First-principles data

[r²SCAN+rVV10] ZnIn2Te4 (space group I-4): volume = 33.4 Å³/atom
[r²SCAN+U] AlCr2Ta3O12 (space group I4_1md): volume = 10.7 Å³/atom
[PBE] B1 CdS: volume = 20.7 Å³/atom; vs measured: CdS (F-43m): volume = 24.81 Å³/atom (diffraction)
[r²SCAN+rVV10] cubic perovskite CsCaF3 (space group Pm-3m): volume = 18.1 Å³/atom
[HSE06] Lu3AlO6 (space group R-3): volume = 12.4 Å³/atom
[optB86b-vdW] Lu2SnBr8 (space group C2/m): volume = 33.3 Å³/atom
[r2SCAN] Th3Si4 (space group Immm): volume = 22.6 Å³/atom
[r2SCAN] Li2Y2Co15 (space group R-3m): volume = 12.8 Å³/atom